PET-OMat-S (machine-learned potential) gives Cd1 Se3 Sn2 in Immm a formation energy of -0.45 eV/atom.
rev-vdW-DF2 gives Ag1 Ru1 W2 in Pmm2 (at 4 GPa) a theoretical energy band gap of 0.00 eV.
PBEsol gives NiAs-type PtSn a volume of 20.0 Å^3/atom. As measured, it has a volume of 19.78 Å³/atom (diffraction).
HSE06 predicts that BaNbS3 in Pm-3m (+1% biaxial strain in the (001) plane) has a volume of 23.1 Å^3/atom.
HSE06 predicts that α-nickel molybdate (+2.4% biaxial strain in the (100) plane, other dimensions held) has a ⟨d_NN⟩ of 1.835 Å, a min. Ni–1NN distance of 2.053 Å and a d_max from Ni to its first coordination shell of 2.143 Å.
SevenNet-0+D3(BJ) (machine-learned potential) gives Ba5Bi4 in Cmce a K_0 of 24 GPa.
r2SCAN predicts that CdMnAu2 in Fm-3m has a magnetization M of 1.11 μB per atom.
BLYP gives F6 Fe1 Mg1 in R-3 a magnetization M of 0.38 μB per atom.